{"compound": "MgLa9Sn2", "space_group": "P4/mmm", "system": "neutral Sn vacancy, 24-atom cell", "method": "r²SCAN+SOC", "remark": "doubtful: the average over energy may be far from the value at the Fermi level itself, and can even change the other way", "density of states within about 0.4 eV of the Fermi level [states/eV per atom]": 1.350}
{"compound": "Li2UN2", "space_group": "#164", "system": "Li_U[0], 30-atom cell, chemical potentials of the pure elements", "method": "BLYP", "remark": "doubtful: it includes the strain energy of another functional's geometry", "formation energy [eV]": -0.56}
{"compound": "Y2FeZnC", "space_group": "#123", "system": "V_C[0], 30-atom cell, chemical potentials of the pure elements", "method": "PBEsol", "remark": "doubtful", "formation energy [eV]": 1.88}
{"compound": "BaRhCu2", "space_group": "R3m", "system": "neutral Rh vacancy, 32-atom cell", "method": "HSE06", "remark": "doubtful: the average over energy may be far from the value at the Fermi level itself, and can even change the other way", "density of states within about 0.4 eV of the Fermi level [states/eV per atom]": 0.387}
{"compound": "Ca2BiF", "space_group": "P4/nmm", "method": "PBEsol", "bulk modulus [GPa]": 47}
{"compound": "TaSn2", "space_group": "#140", "system": "(101) surface plane, 4.3 Å slab", "method": "r2SCAN", "remark": "doubtful: the cells may differ in a second way, such as a distortion that only some of them made, so their differences needn't come from the stated change", "surface energy [J/m2]": 0.96}
{"compound": "Co2Ge3O8", "space_group": "C2/m", "method": "HISS", "largest spin moment on one atom [μB]": 2.679}
{"compound": "InCu3O2", "space_group": "#64", "system": "(010) surface plane, 11.0 Å slab", "method": "HSE06", "calculated band gap [eV]": 0.97}
{"compound": "Sc6IrCo5", "space_group": "Cmmm", "system": "(010) surface, 13.1 Å film", "method": "HSE06", "remark": "doubtful", "spin polarisation near the Fermi level [%]": 19.24}
{"compound": "Mg3TiTa3N8", "space_group": "#166", "method": "r2SCAN", "density of states within about 0.4 eV of the Fermi level [states/eV per atom]": 0.168}
{"compound": "Ca2MgAsSb", "space_group": "#36", "system": "Na_Ca (9-fold site), 1 of 12 replaced", "method": "r2SCAN", "lattice constant a [Å]": 4.318, "lattice constant b [Å]": 16.69, "lattice constant c [Å]": 7.773, "mean distance from the doped site to its 9 nearest neighbours [Å]": 3.313, "change in volume per atom [%]": 0.186}
{"compound": "LaNiGe3", "space_group": "#107", "system": "(100) surface plane, 4.4 Å slab", "method": "HSE06", "calculated band gap [eV]": 0.00}
{"compound": "Rh3Ga", "space_group": "#221", "system": "(111) surface plane, 13.1 Å slab", "method": "AM05", "work function [eV]": 4.81}
{"compound": "Ta5Ti", "space_group": "#187", "method": "PBEsol", "remark": "doubtful: the cell and its end members may not have kept one structure", "energy of mixing from Ti and Ta in the P6/mmm structure [meV/atom]": 4.385}
{"compound": "NbO-type WN", "system": "(110) surface plane, 6.7 Å slab", "method": "r2SCAN", "mean distance to the nearest neighbour [Å]": 1.914, "distance between the film's outermost nuclei [Å]": 5.455, "shortest distance between two atoms [Å]": 1.885}
{"compound": "W2MoVTe8", "space_group": "#25", "system": "Ga_W (site 1 of 2), 1 of 4 replaced", "method": "r²SCAN+rVV10", "density of states within about 0.4 eV of the Fermi level [states/eV per atom]": 0.252, "spin polarisation near the Fermi level [%]": -0.56, "net spin moment of the cell [μB]": 2.62, "largest spin moment on one atom [μB]": 1.564}
{"compound": "CrPd3Au", "space_group": "#15", "method": "MACE-MPA-0 (machine-learned potential)", "remark": "not the ground state", "shear modulus (Hill average) [GPa]": 49.75, "Young's modulus (Hill average) [GPa]": 133.9, "Poisson's ratio (Hill average)": 0.346, "longitudinal speed of sound in a polycrystal [km/s]": 4.202, "transverse speed of sound in a polycrystal [km/s]": 2.038, "elastic Debye temperature [K]": 272.0}
{"compound": "Y2IrAuC", "space_group": "#123", "method": "PBEsol", "bulk modulus [GPa]": 134}
{"compound": "Zr2Ge", "space_group": "#189", "system": "(10-10) surface plane, 6.4 Å slab", "method": "HSE06", "density of states within about 0.2 eV of the Fermi level [states/eV per atom]": 1.076}
{"compound": "Mn2AlSi", "space_group": "#139", "system": "(100) surface plane, 3.7 Å slab", "method": "HISS", "work function [eV]": 4.18}
{"compound": "FeRhSe2", "space_group": "#115", "system": "Te_Se, 6.25% Te doping", "method": "rVV10", "remark": "doubtful", "lattice constant a [Å]": 3.851, "lattice constant c [Å]": 5.591, "mean distance from the doped site to its 4 nearest neighbours [Å]": 2.621, "change in volume per atom [%]": 3.309}
{"compound": "Fe3Sn", "space_group": "#194", "method": "PBEsol+SOC", "density of states within about 0.2 eV of the Fermi level [states/eV per atom]": 0.647, "largest spin moment on one atom [μB]": 2.210, "largest orbital moment on one atom, in size [μB]": 0.058, "expt.": "ordered moment = 2.2 μB (for Fe, saturation magnetisation)"}
{"compound": "Mg4Ag3Ge", "space_group": "#166", "system": "(11-20) surface plane, 4.7 Å slab", "method": "PBEsol", "calculated band gap [eV]": 0.00}
{"compound": "Ba6RuPtPd8Au8", "space_group": "#3", "method": "PET-OMat-S (machine-learned potential)", "volume [Å³/atom]": 22.1}
{"compound": "Ta4Nb3N7", "space_group": "#187", "system": "O_N (site 3 of 4), 3.57% O doping", "method": "HSE06", "calculated gap between filled and empty levels [eV]": 0.000}
{"compound": "ordered BeZn2Te0.5Se2.5", "space_group": "#8", "method": "PET-OMAD-S+D3(BJ) (machine-learned potential)", "transverse speed of sound in a polycrystal [km/s]": 2.402, "elastic Debye temperature [K]": 290.8}
{"compound": "TiMn3", "space_group": "P3m1", "system": "neutral Mn-on-Ti antisite (next to 12 Mn and 4 Ti), 36-atom cell, Mn-rich", "method": "PBEsol", "formation energy [eV]": 0.27}
{"compound": "CrPO5", "space_group": "Cc", "system": "W substituting for Cr, 1 in 4", "method": "HSE06", "lattice constant a [Å]": 7.196, "lattice constant b [Å]": 7.100, "lattice constant c [Å]": 7.259, "mean distance from the doped site to its nearest neighbour [Å]": 1.690, "change in volume per atom [%]": -1.628}
{"compound": "MgPt2Zn2Ga2", "space_group": "#166", "system": "Pd_Pt, 1 of 8 replaced", "method": "PBEsol", "density of states within about 0.4 eV of the Fermi level [states/eV per atom]": 0.261}
{"compound": "URuGa5", "space_group": "#123", "system": "Au_Ru, 25% Au doping", "method": "PBEsol", "remark": "not the ground state; doubtful", "lattice constant c [Å]": 6.677, "change in volume per atom [%]": 0.527}
{"compound": "ordered In0.4Ga0.2Al0.4P0.6Sb0.4", "space_group": "#5", "method": "HSE06", "energy of mixing from In3Al2P3Sb2 and Ga3Al2P3Sb2 in the Imm2 structure [meV/atom]": 1.196}
{"compound": "ordered MgGe0.5Si0.5O3", "space_group": "#14", "method": "rigid-ion Morse (force field)", "remark": "without LO-TO splitting", "highest zone-center phonon [cm-1]": 932}